First-principles data

Formula	Symmetry	observed	Functional	Remark	Result
BaMg4Si3	P4/mmm	-	DFT-r2SCAN	may be too low, without LO-TO splitting	ω_max 390 cm⁻¹
In2Ag2TeS3	C2	-	r2SCAN+rVV10	-	ω_max 336 cm⁻¹; maximum longitudinal phonon frequency at the Gamma point 336 cm⁻¹; average phonon frequency 154 cm⁻¹; T_D derived from the average phonon frequency 295 K; maximum phonon gap 35 cm⁻¹; zero-point energy 28.6 meV per atom
calcium manganese tantalum oxide (Ca2MnTaO6)	P21/m	-	r2SCAN+U	-	ω_max 878 cm⁻¹; average phonon frequency 338 cm⁻¹; T_D derived from the average phonon frequency 649 K; maximum phonon gap 31 cm⁻¹; zero-point energy 62.9 meV per atom; heat capacity per unit mass at constant volume and 298 K 0.476 J/g·K
MgSeO4	Pnma	-	DFT-r2SCAN	-	ω_max 991 cm⁻¹; maximum longitudinal phonon frequency at the Gamma point 991 cm⁻¹; average phonon frequency 421 cm⁻¹; T_D derived from the average phonon frequency 808 K; maximum phonon gap 230 cm⁻¹; zero-point energy 78.3 meV per atom
Ti2Y2O5Se2	I4/mmm	-	DFT-r2SCAN	-	ω_max 1015 cm⁻¹; maximum longitudinal phonon frequency at the Gamma point 1015 cm⁻¹
MgZn3(CO3)4	R-3	-	DFT-r2SCAN	-	ω_max 1584 cm⁻¹; maximum longitudinal phonon frequency at the Gamma point 1584 cm⁻¹; average phonon frequency 571 cm⁻¹; T_D derived from the average phonon frequency 1095 K; maximum phonon gap 306 cm⁻¹; zero-point energy 106.2 meV per atom
calcium yttrium silver selenide (CaYAgSe3)	P21/m	-	DFT-r2SCAN	-	ω_max 233 cm⁻¹; maximum longitudinal phonon frequency at the Gamma point 233 cm⁻¹; average phonon frequency 127 cm⁻¹; T_D derived from the average phonon frequency 244 K; maximum phonon gap 0 cm⁻¹; zero-point energy 23.7 meV per atom
indium iridium oxide (InIrO4)	P21/c	-	DFT-r2SCAN	may be too low, without LO-TO splitting	ω_max 719 cm⁻¹
monazite-type CaSeO4	P21/c	-	DFT-r2SCAN	-	ω_max 953 cm⁻¹; maximum longitudinal phonon frequency at the Gamma point 953 cm⁻¹; average phonon frequency 386 cm⁻¹; T_D derived from the average phonon frequency 741 K; maximum phonon gap 341 cm⁻¹; zero-point energy 71.8 meV per atom
Th3P4-type Th3As4	-	-	r2SCAN+rVV10	-	ω_max 202 cm⁻¹; maximum longitudinal phonon frequency at the Gamma point 202 cm⁻¹; average phonon frequency 131 cm⁻¹; T_D derived from the average phonon frequency 252 K; maximum phonon gap 15 cm⁻¹; zero-point energy 24.4 meV per atom
CaAg2O4	I41/a	-	DFT-r2SCAN	-	ω_max 651 cm⁻¹; maximum longitudinal phonon frequency at the Gamma point 651 cm⁻¹; average phonon frequency 332 cm⁻¹; T_D derived from the average phonon frequency 636 K; maximum phonon gap 57 cm⁻¹; zero-point energy 61.7 meV per atom
yttrium cobalt germanide (YCo2Ge2)	I4/mmm	Debye temperature 400 K (single crystal, calorimetric, relaxation calorimetry)	DFT-r2SCAN	-	ω_max 299 cm⁻¹; average phonon frequency 189 cm⁻¹; T_D derived from the average phonon frequency 362 K; maximum phonon gap 0 cm⁻¹; zero-point energy 35.1 meV per atom; heat capacity per unit mass at constant volume and 298 K 0.328 J/g·K
Sm2SiO4Te	Pbcm	-	DFT-r2SCAN	-	ω_max 970 cm⁻¹; maximum longitudinal phonon frequency at the Gamma point 963 cm⁻¹; average phonon frequency 351 cm⁻¹; T_D derived from the average phonon frequency 674 K; maximum phonon gap 235 cm⁻¹; zero-point energy 65.3 meV per atom
gadolinium tungsten oxide (Gd2W2O9)	P21/c	-	DFT-r2SCAN	-	ω_max 908 cm⁻¹; average phonon frequency 367 cm⁻¹; T_D derived from the average phonon frequency 704 K; maximum phonon gap 32 cm⁻¹; zero-point energy 68.2 meV per atom; heat capacity per unit mass at constant volume and 298 K 0.296 J/g·K
Si5O25P6	R-3	-	DFT-r2SCAN	-	ω_max 1337 cm⁻¹; average phonon frequency 586 cm⁻¹; T_D derived from the average phonon frequency 1125 K; maximum phonon gap 204 cm⁻¹; zero-point energy 109.1 meV per atom; heat capacity per unit mass at constant volume and 298 K 0.709 J/g·K
Ca2CrN3	P-1	-	DFT-r2SCAN	-	ω_max 939 cm⁻¹; maximum longitudinal phonon frequency at the Gamma point 938 cm⁻¹; average phonon frequency 375 cm⁻¹; T_D derived from the average phonon frequency 719 K; maximum phonon gap 113 cm⁻¹; zero-point energy 69.8 meV per atom